DFT results

gallium niobate in C2/m, +3% equibiaxial strain in (010) by DFT-HSE06 -> cell volume per atom 12.8 A^3/atom [expt.: unstrained GaNbO4 (C2): volume = 12.59 Å³/atom (diffraction)]
Sr2SbAs5 in Cm by vdW-DF2 -> cell volume per atom 30.3 A^3/atom